## cubic perovskite PbTiO3
WC results
cell volume per atom: 12 Å³ per atom
experiment: PbTiO3 (P4mm): volume 12.62 Å³/atom (298 K, diffraction)

## rhombohedral AgCoO2 (R-3m, No. 166)
LDA results
cell volume per atom: 10 Å³ per atom

## orthorhombic ZrFe6Si6 (Cmmm, No. 65), uniaxial [1-100] strain of +1.5%
GGA-PBE results
remark: doubtful
cell volume per atom: 13 Å³ per atom

## monoclinic ZrTi3Si2Ge2 (Pm, No. 6), biaxial ε_∥ = -0.5%, (001) plane
PET-OMat-S (machine-learned potential) results
cell volume per atom: 16 Å³ per atom

## tetragonal HfNbC2 (P4/mmm, No. 123)
r²SCAN results
cell volume per atom: 12 Å³ per atom

## VMn (Pm-3m)
r²SCAN results
cell volume per atom: 12 Å³ per atom
experiment: volume 12.19 Å³/atom (diffraction)

## wurtzite CdSe, uniaxial [0001] strain of +1%
Stillinger-Weber (force field) results
cell volume per atom: 28 Å³ per atom
experiment: unstrained CdSe (P63mc): volume 28.05 Å³/atom (diffraction)

## trigonal WTaSTe3 (P3m1, No. 156), under an applied pressure of 2 GPa
vdW-DF-C09 results
cell volume per atom: 23 Å³ per atom

## pyrite-type PdSe2
r²SCAN results
cell volume per atom: 20 Å³ per atom
experiment: PdSe2 (Pbca): volume 21.20 Å³/atom (diffraction)

## orthorhombic PbHgSeTe (Pmm2, No. 25)
GGA-PBEsol results
cell volume per atom: 37 Å³ per atom

## Cu2ZnHfS4 (I-4), +1% uniaxial strain along [110]
PET-OMAD-S (machine-learned potential) results
cell volume per atom: 19 Å³ per atom

## trigonal InScN2 (P3m1, No. 156), under an applied pressure of 12 GPa
MACE-MPA-0 (machine-learned potential) results
cell volume per atom: 13 Å³ per atom

## melilite-type Sr2MgGe2O7, uniaxial [001] strain of +1%
r²SCAN results
cell volume per atom: 15 Å³ per atom

## monoclinic Nb3TiO8 (P2/m, No. 10), uniaxial [001] strain of -1.5%
MACE-MPA-0 (machine-learned potential) results
cell volume per atom: 12 Å³ per atom

## orthorhombic Ta6HfC7 (Immm, No. 71)
r²SCAN results
cell volume per atom: 11 Å³ per atom

## ScCu2GaO4 (P312)
MACE-MPA-0 (machine-learned potential) results
cell volume per atom: 12 Å³ per atom